First-principles data

Formula  Space group  System  Functional  Remark  Result  lab value
AlSc3InN5  #8  -  PBEsol  -  hole mass (harmonic mean over directions) 0.581 m_e  -
strontium aluminum niobate  #123  biaxially strained by -2% in the (100) plane  rSCAN  -  volume 11.8 Å³/atom  -
GaNiTi  #189  -  PBEsol  -  lattice constant a 6.705 Å; lattice constant c 3.105 Å; density 7.263 g/cm³; mean distance to the nearest neighbour 2.474 Å  a = 6.798, c = 3.167 Å (diffraction)
ordered AlP0.5Sb0.5  #160  -  HSE06  -  theoretical smallest direct gap 1.112 eV  -
WSeTe  #187  -  PET-MAD-S 1.6+D3(BJ) (machine-learned potential)  -  volume 23.0 Å³/atom  -
ordered Mg0.75Zn0.25O  #221  +1.5% [001]/[110] shear strain  r2SCAN  -  electron effective mass 0.30 m_e  -
GaBN2  #160  20 GPa  PBEsol  -  lowest optical phonon at the zone centre (negative if imaginary) 257.7 cm⁻¹  -
Zr3Si3N8  #146  biaxially strained by -3% in the (0001) plane  PBE  -  electron effective mass 1.29 m_e  -
In3GaTe2Se2  P3m1  -4.5% uniaxial strain along [1-100]  PBE+D3(BJ)  -  volume 30.2 Å³/atom  -
hcp copper  #194  under biaxial strain of +3% in the (11-20) plane, other dimensions fixed  GFN1-xTB (tight binding)  -  energy relative to the unstrained cell 11.37 meV/atom; mean in-plane stress, positive in tension 4.020 GPa  -
In2PAs  P-4m2  -  PBE  without LO-TO splitting  highest zone-center phonon 281 cm-1  -
Al2Co3Rh3  #187  -  r2SCAN  doubtful: it includes the strain energy of another functional's geometry  formation energy -0.32 eV/atom  -